{"compound": "rhombohedral Al4C3", "method": "PBE", "ρ_calc [g/cm3]": 2.931, "average nearest-neighbour interatomic distance [angstrom]": 1.974, "a-axis lattice constant [angstrom]": 3.354, "unit-cell parameter c [angstrom]": 25.12, "average Al-site bond length (first coordination sphere) [angstrom]": 2.052, "experiment": "density 2.95 g/cm³ (D71), a = 3.33, c = 24.89 Å (X-ray diffraction)"}
{"compound": "Mg4ReN4", "space_group": "P-43m, cubic", "system": "-1.5% biaxial strain parallel to (001)", "method": "PBEsol", "ρ_calc [g/cm3]": 5.143, "average nearest-neighbour interatomic distance [angstrom]": 2.053, "distance from magnesium to the closest atom in its first coordination shell [angstrom]": 2.091, "longest center-to-vertex distance in the Mg coordination polyhedron [angstrom]": 2.433, "strain perpendicular to the (001) plane [%]": 1.002}
{"compound": "SrCd2As2", "space_group": "P-3m1, trigonal", "method": "PBEsol", "ρ_calc [g/cm3]": 6.109, "average nearest-neighbour interatomic distance [angstrom]": 2.798, "a-axis lattice constant [angstrom]": 4.443, "unit-cell parameter c [angstrom]": 7.349, "average distance from the Cd site to its 4 nearest neighbors [angstrom]": 2.737, "experiment": "a = 4.46, c = 7.42 Å"}
{"compound": "Ni2CoSn", "space_group": "Fm-3m, cubic", "method": "PBEsol", "ρ_calc [g/cm3]": 9.743, "average nearest-neighbour interatomic distance [angstrom]": 2.537, "a-axis lattice constant [angstrom]": 5.859, "average distance from the Co site to its 8 nearest neighbors [angstrom]": 2.537}